Pd5InAs (P4/mmm): calculated and measured properties

Lattice constant a
- calculated, GGA-PBEsol: 3.988 Å
- calculated, GGA-PBE: 4.051 Å
- calculated, r²SCAN: 4.013 Å
- measured: 3.987 Å (powder XRD)
- measured: 3.966 Å (tetragonal)
- measured: 3.986 Å (powder XRD)

Lattice constant c
- calculated, GGA-PBE: 7.083 Å
- calculated, r²SCAN: 7.023 Å
- calculated, GGA-PBEsol: 6.97 Å
- measured: 6.981 Å (powder XRD)
- measured: 6.931 Å (tetragonal)